Within BLYP, the (110) surface of FePd$_2$Au in No. 123 (t$_{film}$ = 7.8 Å) is found to have an electronic density of states near the Fermi level (within about 0.2 eV) of 0.733 states/eV per atom, a spin polarization near the Fermi level of -64.05 % and a max. atomic spin moment m$_s$ of 3.270 μ_B.
Within AM05, a neutral Ag vacancy in ScAgPtO4 in Imma (28-atom cell, from the pure elements) (remark: doubtful: it includes the strain energy of another functional's geometry) is found to have an energy of formation of 0.8 eV.
TaCo$_3$ in No. 139 was studied in EAM (force field), where its average volume per atom equals 12 A^3/atom. Measurements on TaCo3 (Pm-3m) find a volume of 12.36 Å³/atom (diffraction).
Within BEEF-vdW, Ti$_8$Sn in No. 139 is found to have an electronic density of states near the Fermi level (within about 0.4 eV) of 1.349 states/eV per atom.
The (100) surface of KCaClBr$_2$ in No. 63 (t$_{film}$ = 8.4 Å) was studied in r2SCAN+D3(BJ)-ATM (remark: doubtful: it includes the strain energy of another functional's geometry), where its γ$_{surf}$ equals 0.4 J/m^2.
Within DFT (PBEsol), the (100) surface of La$_3$Cu in No. 44 (t$_{film}$ = 5.4 Å) is found to have a γ$_{surf}$ of 1.0 J/m^2.
Within SOGGA, a neutral Ir vacancy defect (VIr) (8-fold site) in La$_3$Ir$_3$Ga$_2$ in No. 11 (relative to the pure elements, supercell of 32 atoms) (remark: doubtful: it includes the strain energy of another functional's geometry) is found to have an energy of formation of 1.1 eV.
Within PET-OMat-S (machine-learned potential), ordered Ni$_2$BiSbAs$_{0.5}$P$_{1.5}$ in No. 1 is found to have a polycrystalline transverse sound velocity of 2.239 km s⁻¹ and a Θ$_D$ (elastic) of 285.4 K.
Within DFT (PBEsol), ordered Sn$_{2.5}$Ge$_{0.5}$N$_4$ in No. 166 is found to have an average volume per atom of 13 A^3/atom.
Hg substituting for Ga (site 2 of 2) in MgZrGa6 in P4/mmm (1 in 24) was studied in PET-OMat-S (machine-learned potential), where its substitution energy E$_{sub}$ equals 0.4 eV.
MoSSe in No. 58 was studied in rVV10 (remark: doubtful), where its electron effective mass m* equals 0.62 m_0.
Within r2SCAN-L, a Zn-on-Pd substitution (ZnPd) in La$_2$CoPdC in No. 123 (1 out of 6) is found to have an electronic density of states near the Fermi level (within about 0.4 eV) of 0.569 states/eV per atom.
Hf$_5$ZrS$_3$ in No. 146 was studied in N12, where its heat of formation equals -1.0 eV/atom.
The (11-20) surface of wurtsalt ZnZrN$_2$ in No. 156 (t$_{film}$ = 8.2 Å) was studied in r2SCAN+rVV10, where its γ$_{surf}$ equals 1.9 J/m^2.
Within DFT (PBEsol), a neutral Ga vacancy defect (VGa) in ordered MgIn$_{0.8}$Ga$_{0.2}$ in No. 123 (relative to the pure elements, supercell of 40 atoms) (remark: doubtful) is found to have an energy of formation of 0.8 eV.
Within hybrid DFT (HSE06), the (101) surface of Cu$_2$CoBr$_4$ in No. 121 (t$_{film}$ = 14.8 Å) is found to have an ionization energy of 6.6 eV.